1. Au2PbTh in #225: anisotropic Eliashberg theory in r²SCAN superconducting temperature by anisotropic Eliashberg theory in r2SCAN 0.3 K
2. CuRb2S4Ta in #70: r²SCAN+rVV10 with independent particles and HSE06's gap, at long wavelengths long-wave birefringence by independent particles 0.191, long-wave refractive index by independent particles 2.14
3. CuSe3ThTl in #63: HSE06 calculated least direct gap 2.42 eV
4. BiLiTe2 in #156: r²SCAN+rVV10 magnetic moment 0.00 μB/atom
5. Li3MoO4 in #2: r2SCAN formation energy -2.26 eV/atom
6. Cu4MgS3 in P-43m: HSE06 largest atomic moment 0.07 μB, magnetisation 0.05 T
7. C4N4RuSr3 in #8: r²SCAN+rVV10 (remark: without LO-TO splitting) highest zone-center phonon 1901 cm-1
8. HMoO5TlZn in #14: r²SCAN+rVV10 volume 15.4 Å³/atom
9. BiPdSe in #198: linear response in r²SCAN electron-phonon coupling λ in r2SCAN 0.40
10. CaF2 in #225: r²SCAN, harmonic lowest optical phonon at Γ (negative if imaginary) by r2SCAN 262 cm⁻¹, highest phonon at Γ without the LO shift by r2SCAN 328 cm⁻¹, lowest phonon among the waves that double the cell (negative if imaginary) by r2SCAN 143 cm⁻¹, most imaginary phonon (negative, or 0 if there is none) by r2SCAN 0 cm⁻¹, top of the phonon spectrum by r2SCAN 476 cm⁻¹, mean phonon frequency by r2SCAN 259 cm⁻¹ [experiment: highest zone-centre phonon 323 cm⁻¹ (fluorite, single crystal, 300 K, Raman spectroscopy)]
11. Ti4NiH5 in I-4m2: r2SCAN highest vibration at Γ, without the longitudinal shift 1402 cm⁻¹, lowest optical vibration 116 cm⁻¹, frequency of H in step with its own copies 1266 cm⁻¹
12. BaNiO3-type BaS3Ti: r²SCAN+rVV10 volume 22.8 Å³/atom [experiment: volume 22.92 Å³/atom (diffraction)]
13. Ag2InS4Sc in #166: r²SCAN+rVV10 hole mass in the heaviest direction 0.76 mₑ, holes' distance to the next band at their edge 0.00 eV, electrons' least distance to the next band, among the states near their edge 0.78 eV, holes' least distance to the next band, among the states near their edge 0.00 eV, mean mass of the heavier carrier 0.71 mₑ, contrast between the electrons' and the holes' directions 2.4
14. Li2Na5O16P5 in #15: r²SCAN+rVV10 density 2.61 g/cm³, energy above competing phases 44 meV/atom, cohesive energy 5.01 eV/atom
15. As5Au2Ca5Pt3 in #187: r²SCAN+rVV10 magnetic moment 0.00 μB/atom
16. KLi2Cu3As2 in R-3m, temperature: 600, bands: hse06, doping: 20: r²SCAN's bands fitted to HSE06's (with spin-orbit coupling) band gap of the bands used, in HSE06 with spin-orbit coupling, negative for an overlap 0.74 eV
17. Cu2IY2 in #187: r2SCAN formation energy -0.61 eV/atom
18. ordered Na0.25Li0.75I in #29: r²SCAN+rVV10 largest longitudinal piezoelectric stress coefficient 0.32 C/m², largest longitudinal piezoelectric strain coefficient 39.8 pC/N, largest longitudinal piezoelectric voltage coefficient 658.0 mV m/N, largest piezoelectric shear coefficient 49.2 pC/N, hydrostatic piezoelectric coefficient 4.3 pC/N, largest coupling of a longitudinal thickness vibration 10.6 %
19. Li3Cu2SbO6 in C2/c: r2SCAN largest atomic moment 0.66 μB, magnetisation 0.00 T, lead of parallel spins over the best other order -2 meV per magnetic atom
20. Na2O6Ta3 in #182: r²SCAN+rVV10 calculated band gap 0.00 eV
21. LaNaSe2 in #166: GW (G0W0 from r²SCAN) calculated band gap 3.44 eV
22. TiMoC2 in P63/mmc: r2SCAN density 6.91 g/cm³, cohesive energy 7.01 eV/atom, states at Fermi level 0.081 per eV per atom
23. CaTe3 in #229: r²SCAN, from the optical spectrum plasma energy of the free electrons 7.39 eV
24. Al2CaGd2O7 in #139: r2SCAN formation energy -3.50 eV/atom